According to optB88-vdW, KOH (P21/c) has a theoretical lowest direct bandgap of 3.95 eV.

At the r2SCAN+D3 level, rhombohedral perovskite praseodymium aluminate shows a formation enthalpy of -3.6 eV atom⁻¹.

At the optB88-vdW level, alpha-dysprosium shows a modulus of elasticity in shear (isotropic) of 24.9 GPa, an aggregate Young's modulus of 62.5 GPa, a Poisson's ratio of a randomly oriented polycrystal of 0.257, a C11 of 73.1 GPa, a C12 of 22.9 GPa and a C13 of 27.1 GPa. Measurements on Dy (P63/mmc) find a shear modulus of 24.7 GPa (α, hcp, 300 K), a Young's modulus of 61.4 GPa (CRC handbook value), a Poisson's ratio of 0.238 (hcp), a C11 of 74 GPa (295 K, measured values compiled by Hearmon), a C12 of 26.16 GPa (hexagonal, single crystal, 298 K) and a C13 of 21.8 GPa (hexagonal, single crystal, 298 K).

According to rev-vdW-DF2, Li2In2SiSe6 (Cc) has a theoretical lowest direct bandgap of 1.36 eV. As measured, Li2In2SiSe6 (Cc) has a band gap of 2.54 eV (powder).